Computed values

Calculations on a (010)-oriented laurionite-type BaHOCl surface (slab thickness = 9.5 Å) with TASK yield an ionization potential (IP) of 5.84 eV. With PBEsol, we obtain for hexagonal ScZrSe3 in P-6c2, #188 an elastic stiffness constant C33 of 135.8 GPa, an elastic stiffness constant C44 of 42.91 GPa, a Voigt-Reuss-Hill Poisson ratio ν_VRH of 0.195, an isotropic aggregate VP of 4.199 km s⁻¹, a S-wave velocity of the polycrystalline material of 2.585 km s⁻¹ and a Debye temperature from elastic constants of 297.7 K. With WC, we obtain for a neutral bismuth-on-tin antisite defect (Bi_Sn) in tetragonal LaSnBi2 in P4/mmm, #123 (32 atoms per supercell, pure elements as reference) (remark: doubtful: it includes the strain energy of another functional's geometry) an energy of formation of -0.08 eV. Calculations on Sc2ZrO in Cmmm with r2SCAN yield an a-axis lattice constant of 4.845 angstrom, a unit-cell parameter b of 9.114 angstrom, a lattice constant c of 3.189 angstrom, a ρ_calc of 4.649 g/cc, a mean NN distance of 2.230 angstrom and a minimum distance between any two atoms of 2.166 angstrom. With PBEsol, we obtain for orthorhombic Mg5AgZn2 in Fmmm, #69 an electronic DOS in a window of about ±0.4 eV centered on the Fermi energy of 0.325 states/eV per atom. With LDA, we obtain for neutral fluorine in an interstitial position (F_i) in monoclinic Bi3SbSe3Te3 in Cm, #8 (periodic cell with 30 atoms) (remark: doubtful) a total spin magnetic moment of the cell of 0.000 Bohr magnetons and a maximum local spin moment of 0.000 Bohr magnetons. Calculations on monoclinic La8SbPTe6 in C2/m, #12 with HSE06 (remark: doubtful: it includes the strain energy of another functional's geometry) yield a ΔEf of -1.80 eV per atom. Calculations on a (010)-oriented orthorhombic Ba2IrO3 surface in Immm, #71 (slab thickness = 4.0 Å) with r2SCAN yield a surface energy per unit area of 0.84 J/m². With SCAN+rVV10, we obtain for a boron-for-carbon substitution (B_C) in monoclinic AcCN2F in P21/m, #11 (1 out of 6) a total spin magnetic moment of the cell of 1 Bohr magnetons and a maximum local spin moment of 0.391 Bohr magnetons. Calculations on an oxygen-for-sulfur substitution (O_S) (site 1 of 3) in wurtz-stannite Ag2CdSiS4 (1 out of 16) with MACE-MPA-0+D3(BJ) (machine-learned potential) yield an energy of substitution of -1.49 eV. With HSE06, we obtain for orthorhombic LiO2 in Pbca, #61 a computed bandgap energy of 1.93 eV. Calculations on monoclinic CsRb3Cu2P2 in Pm, #6 with DD-RSH-CAM yield a computed max. energy gap near EF of 2.233 eV and a computed electronic gap between occupied and empty levels of 2.233 eV. Calculations on a (010)-oriented orthorhombic Pd3NiZn2 surface in Cmmm, #65 (slab thickness = 19.0 Å) with HISS (remark: doubtful: it includes the strain energy of another functional's geometry) yield a surface energy per unit area of 1.32 J/m². Calculations on tetragonal GdTe2 in P4/nmm, #129 with MACE-MPA-0 (machine-learned potential) yield a volume of 29.5 Å³ per atom. Experimentally, Ba3Al2Sn2 (Immm) has a volume of 35.41 Å³/atom (diffraction). With r2SCAN, we obtain for Ba3Al2Sn2 in Immm a volume of 36.1 Å³ per atom. Calculations on monoclinic Ag3LaGa2O6 in C2/m, #12 with AM05 (remark: doubtful: it includes the strain energy of another functional's geometry) yield a ΔEf of -1.44 eV per atom. Calculations on a (10-10)-oriented hexagonal Mg3Y3RhPd2 surface in P-62m, #189 (slab thickness = 19.0 Å) with r2SCAN+D3(BJ)-ATM yield an electronic DOS in a window of about ±0.2 eV centered on the Fermi energy of 0.694 states/eV per atom. With rev-vdW-DF2, we obtain for a freestanding sheet of trigonal InSnCrF6 in P3, #143 (thickness of 2 layers) (remark: doubtful) an E_vac − EF of 7.40 eV. With r2SCAN+SOC, we obtain for a (100)-oriented monoclinic Ta2Mo surface in C2/m, #12 (slab thickness = 4.0 Å) (remark: doubtful) an electronic DOS in a window of about ±0.2 eV centered on the Fermi energy of 1.423 states/eV per atom. With HSE06, we obtain for CuBSSe in Cc a ΔEf of -0.35 eV per atom. With HSE06, we obtain for the (010) surface of NbMoAl6 in C2/m (5.8 Å film) (remark: doubtful: it includes the strain energy of another functional's geometry) a surface energy per unit area of 2.05 J/m². Calculations on trigonal Rb2AgRhCl6 in P-3m1, #164 with PET-OMat-S+D3(BJ) (machine-learned potential) yield a bulk modulus B of 14 GPa. Calculations on a neutral zirconium monovacancy (V_Zr) (site 1 of 2) in tetragonal Hf2Zr3N5 in I4/mmm, #139 (periodic cell with 50 atoms) with HSE06 yield an electronic DOS in a window of about ±0.4 eV centered on the Fermi energy of 0.223 states/eV per atom. Calculations on BaPd2P4 in I4/mmm with r2SCAN-L yield a ΔEf of -0.69 eV per atom.